Computed values

MACE-MPA-0 (machine-learned potential) run on AlGaZnO4 (Imma, no. 74) finished: volume per atom = 10.3 Å³/atom
PBEsol run on Cd2YBiO4Br2 (Pm, no. 6) finished: volume per atom = 21.0 Å³/atom
EAM (force field) run on Al2Cu (Pmmm, no. 47) finished: volume per atom = 13.8 Å³/atom; vs observed: Al2Cu (I4/mcm): volume 14.96 Å³/atom (diffraction)
GFN1-xTB (tight binding) run on ordered Al0.8Ga0.2P0.8Sb0.2 (Cm, no. 8) finished: volume per atom = 22.2 Å³/atom
PET-MAD-S 1.6+D3(BJ) (machine-learned potential) run on MgZn3Ge2Si2N8 (P1) finished: volume per atom = 10.8 Å³/atom
EAM (force field) run on W7Ta (P-4m2) finished: volume per atom = 16.8 Å³/atom
r²SCAN+D3(BJ) run on rock-salt TaC (Fm-3m) finished: volume per atom = 11.0 Å³/atom; vs observed: volume 11.04 Å³/atom (diffraction)
MACE-MPA-0+D3(BJ) (machine-learned potential) run on TaNbO5 (C2/m, no. 12) finished: volume per atom = 14.2 Å³/atom
SevenNet-0 (machine-learned potential) run on ordered Hf0.5Ti0.5WO4 (P2/m, no. 10) (remark: doubtful: it relaxed to a cell whose proportions differ from the given one's by over 8%) finished: volume per atom = 12.1 Å³/atom
LDA run on IrSbS (Pmn21, no. 31) finished: volume per atom = 18.8 Å³/atom; vs observed: IrSbS (Pca21): volume 18.23 Å³/atom (diffraction)
PBEsol run on Bi2O2S (I4/mmm) finished: volume per atom = 17.4 Å³/atom
MACE-MPA-0 (machine-learned potential) run on AlInSb2 (P-4m2) finished: volume per atom = 32.8 Å³/atom
PBEsol run on Ca4Bi2O (I4/mmm) finished: volume per atom = 25.8 Å³/atom
PBEsol run on ordered BaSi0.5Ge1.5 (C2221, no. 20) finished: volume per atom = 26.7 Å³/atom
PET-MAD-S 1.6+D3(BJ) (machine-learned potential) run on Ba3NAs (Pm-3m) finished: volume per atom = 30.6 Å³/atom
PBE+D3(BJ) run on ordered SnSe0.75S1.25 (Cm, no. 8) finished: volume per atom = 23.6 Å³/atom
PBE run on rock-salt strontium telluride finished: volume per atom = 37.9 Å³/atom
PBE run on Fe2NiO3 (I4/mmm, no. 139) finished: volume per atom = 9.6 Å³/atom
PET-OMat-S (machine-learned potential) run on ordered HgSe0.4Te0.6 (Imm2, no. 44) finished: volume per atom = 34.4 Å³/atom
PBEsol run on NiCuAl (P3m1) finished: volume per atom = 12.1 Å³/atom
r2SCAN run on ordered GeTe0.5Se0.5 (Pm, no. 6) finished: volume per atom = 26.1 Å³/atom
LDA run on Al2ZnO4 spinel (Fd-3m) finished: volume per atom = 9.1 Å³/atom; vs observed: volume 9.44 Å³/atom (diffraction)
r²SCAN+D3(BJ) run on CdI2-type magnesium iodide finished: volume per atom = 34.4 Å³/atom; vs observed: volume 34.18 Å³/atom (150 K, diffraction)
PBE run on AsPV2O8 (Amm2, no. 38) finished: volume per atom = 11.6 Å³/atom